[optB88-vdW] SrHOI [P63mc], at 6 GPa: mean atomic volume = 20.0 A^3/atom
[MACE-MPA-0 (machine-learned potential)] ZrSnSiGeO7 [No. 1]: mean atomic volume = 13.8 A^3/atom
[PBEsol] Y2S2Se [No. 71]: mean atomic volume = 26.7 A^3/atom
[PBEsol] CsNO2 [Cm]: mean atomic volume = 23.8 A^3/atom
[LDA] Zn2NaKAs2 [No. 164]: mean atomic volume = 22.3 A^3/atom
[HSE06] T′-phase CuLa2O4: mean atomic volume = 14.3 A^3/atom [observed: CuLa2O4 (Cmce): volume 13.58 Å³/atom (diffraction)]
[PBEsol] InGaAl2Sb4 [P-42m]: mean atomic volume = 30.3 A^3/atom
[r2SCAN+D3(BJ)+SOC] Nb2C [Pnnm]: mean atomic volume = 13.8 A^3/atom
[r2SCAN] CuAuSn [R-3m]: mean atomic volume = 19.1 A^3/atom
[LDA] AgRu [No. 51]: mean atomic volume = 14.8 A^3/atom
[r2SCAN] Cr2V3 [No. 69]: mean atomic volume = 12.4 A^3/atom
[MACE-MPA-0 (machine-learned potential)] Zn2Pb2S3Te [No. 6]: mean atomic volume = 27.3 A^3/atom